DFT results

formula; space group; experiment; functional; volume per atom [Å^3/atom]
Ga3PAsSb; Imm2; -; PET-OMat-S+D3(BJ) (machine-learned potential); 23.8
LiRhAl2 intermetallic; #225; volume = 13.35 Å³/atom (diffraction); PET-MAD-S 1.6 (machine-learned potential); 13.5
ordered Al0.25Ga0.75Sb; #215; -; LDA; 27.9
ordered In0.5Ga0.5P0.75As0.25; #38; -; vdW-DF-cx; 24.1
ordered Ge0.25Si0.75; #156; -; GFN1-xTB (tight binding); 22.6
Ga4Bi3Sb (gallium bismuth antimonide); #107; -; LDA; 25.4
hexagonal sodium antimonide; #194; volume = 29.48 Å³/atom (diffraction); r2SCAN; 29.0
WPb2 intermetallic; #180; -; PBE; 22.6